Task: estimate the GGA-PBEsol result for TiSiC<sub>2</sub> (P-4m2) (ε<sub>biax</sub> = +1% in the (110) plane).
Answer: ν<sub>H</sub> 0.365, longitudinal acoustic velocity (polycrystalline average) 8.536 km/s, polycrystalline transverse sound velocity 3.938 km/s and Debye temperature Θ<sub>D</sub> from the average sound velocity 582.2 K

Task: estimate the GGA-PBEsol result for c-BP ([110]–[001] shear strain: +3.38%).
Answer: ν<sub>H</sub> 0.135, longitudinal acoustic velocity (polycrystalline average) 11.34 km/s, polycrystalline transverse sound velocity 7.367 km/s and Debye temperature Θ<sub>D</sub> from the average sound velocity 1064 K
Experimentally, unstrained BP (F-43m) has a Poisson's ratio of 0.15 (polycrystal, derived from nanoindentation modulus and X-ray bulk modulus) and a Debye temperature of 982 K.

Q: What does GGA-PBEsol give for zincblende CdTe (F-43m) (ε<sub>biax</sub> = +1.2% in the (001) plane)?
A: The ν<sub>H</sub> is 0.342, the longitudinal acoustic velocity (polycrystalline average) is 3.186 km/s, the polycrystalline transverse sound velocity is 1.562 km/s and the Debye temperature Θ<sub>D</sub> from the average sound velocity is 160.4 K.
Experimentally, unstrained CdTe (zincblende, F-43m) has a Poisson's ratio of 0.41, a longitudinal speed of sound of 3.35 km/s, a transverse speed of sound of 1.7 km/s (300 K) and a Debye temperature of 160 K (calorimetric, low-temperature limit).

Q: What does GGA-PBEsol give for B2 CsBr?
A: The ν<sub>H</sub> is 0.250, the longitudinal acoustic velocity (polycrystalline average) is 2.490 km/s, the polycrystalline transverse sound velocity is 1.437 km/s and the Debye temperature Θ<sub>D</sub> from the average sound velocity is 140.9 K.
Experiment gives it a Poisson's ratio of 0.27 (isotropic value compiled from measured elastic data), a longitudinal speed of sound of 2.491 km/s (CsCl type, single crystal, 286 K, Hill average of single-crystal constants, ultrasonic pulse), a transverse speed of sound of 1.408 km/s (CsCl type, single crystal, 298 K, Hill average of single-crystal constants, ultrasonic pulse) and a Debye temperature of 145 K (single crystal, calorimetric, specific heat at 1.7-20 K).

Task: estimate the GGA-PBEsol result for PdIn (Pm-3m).
Answer: ν<sub>H</sub> 0.387, longitudinal acoustic velocity (polycrystalline average) 4.114 km/s, polycrystalline transverse sound velocity 1.769 km/s, Debye temperature Θ<sub>D</sub> from the average sound velocity 230.9 K, elastic tensor component C<sub>11</sub> 156.5 GPa and elastic tensor component C<sub>12</sub> 127.2 GPa

Q: What does GGA-PBE give for LiH (Fm-3m)?
A: The ν<sub>H</sub> is 0.077, the longitudinal acoustic velocity (polycrystalline average) is 10.65 km/s, the polycrystalline transverse sound velocity is 7.212 km/s and the Debye temperature Θ<sub>D</sub> from the average sound velocity is 1169 K.
In experiments on it, the Poisson's ratio is 0.106 (isotropic average of measured elastic constants), the longitudinal speed of sound is 10.05 km/s (polycrystal, 298 K, 7Li isotope, ultrasound), the transverse speed of sound is 6.7 km/s (polycrystal, 298 K, 7Li isotope, shock waves) and the Debye temperature is 936 K (0 to 298 K, calorimetric, average over temperature range).

Q: What does GGA-PBEsol give for L12 CuAu<sub>3</sub>?
A: The ν<sub>H</sub> is 0.403, the longitudinal acoustic velocity (polycrystalline average) is 3.593 km/s, the polycrystalline transverse sound velocity is 1.451 km/s and the Debye temperature Θ<sub>D</sub> from the average sound velocity is 195.6 K.

Task: estimate the GGA-PBE result for TaMo (Pm-3m) (in the WMo lattice).
Answer: ν<sub>H</sub> 0.342, longitudinal acoustic velocity (polycrystalline average) 5.387 km/s, polycrystalline transverse sound velocity 2.641 km/s and Debye temperature Θ<sub>D</sub> from the average sound velocity 350.5 K

Task: estimate the GGA-PBEsol result for antifluorite Li2S (Fm-3m) (-2.4% biaxial strain in the (111) plane).
Answer: ν<sub>H</sub> 0.206, longitudinal acoustic velocity (polycrystalline average) 7.388 km/s, polycrystalline transverse sound velocity 4.496 km/s and Debye temperature Θ<sub>D</sub> from the average sound velocity 606.3 K

Task: estimate the GGA-PBEsol result for ordered Sc<sub>0.5</sub>Al<sub>0.5</sub>N (P4/mmm) (under uniaxial strain of -1.5% in the [110] direction).
Answer: ν<sub>H</sub> 0.191, longitudinal acoustic velocity (polycrystalline average) 10.63 km/s, polycrystalline transverse sound velocity 6.573 km/s and Debye temperature Θ<sub>D</sub> from the average sound velocity 1007 K

Task: estimate the GGA-PBEsol result for NbFeSb (F-43m) (at 3 GPa).
Answer: ν<sub>H</sub> 0.300, longitudinal acoustic velocity (polycrystalline average) 5.975 km/s, polycrystalline transverse sound velocity 3.194 km/s and Debye temperature Θ<sub>D</sub> from the average sound velocity 415.1 K
As measured, NbFeSb (F-43m) at ambient pressure has a Debye temperature of 375 K (polycrystal, calorimetric, C/T vs T² fit below 11 K).

Q: What does GGA-PBEsol give for A15 Zr<sub>3</sub>Sn?
A: The ν<sub>H</sub> is 0.326, the longitudinal acoustic velocity (polycrystalline average) is 4.740 km/s, the polycrystalline transverse sound velocity is 2.407 km/s and the Debye temperature Θ<sub>D</sub> from the average sound velocity is 288.6 K.

Q: What does GGA-PBEsol give for LiAsF<sub>6</sub> (R-3) (remark: doubtful)?
A: The ν<sub>H</sub> is 0.137.

Task: estimate the r²SCAN result for rocksalt CsCl.
Answer: ν<sub>H</sub> 0.315, longitudinal acoustic velocity (polycrystalline average) 2.664 km/s, polycrystalline transverse sound velocity 1.383 km/s and Debye temperature Θ<sub>D</sub> from the average sound velocity 131.7 K
When CsCl (CsCl structure, Pm-3m) is measured, the longitudinal speed of sound is 2.839 km/s (polycrystal, derived from elastic constants and density, VRH average). When CsCl (CsCl type, Pm-3m) is measured, the transverse speed of sound is 1.594 km/s (286 K, Hill average from single-crystal constants, ultrasonic pulse) and the Debye temperature is 174 K (calorimetric). When CsCl (Pm-3m) is measured, the Poisson's ratio is 0.27.

Task: estimate the r²SCAN result for NbTiMo2 (Cmmm).
Answer: ν<sub>H</sub> 0.358, longitudinal acoustic velocity (polycrystalline average) 5.806 km/s, polycrystalline transverse sound velocity 2.727 km/s and Debye temperature Θ<sub>D</sub> from the average sound velocity 360.8 K

Q: What does GGA-PBEsol give for rocksalt RbCl (Fm-3m)?
A: The ν<sub>H</sub> is 0.284, the longitudinal acoustic velocity (polycrystalline average) is 3.115 km/s, the polycrystalline transverse sound velocity is 1.712 km/s and the Debye temperature Θ<sub>D</sub> from the average sound velocity is 173.6 K.
When it is measured, the Poisson's ratio is 0.297 (rock salt, 295 K, Hill average from single-crystal stiffnesses, ultrasonic pulse), the longitudinal speed of sound is 3.08 km/s (298 K), the transverse speed of sound is 1.658 km/s (isotropic speed) and the Debye temperature is 168 K (NaCl type, calorimetric).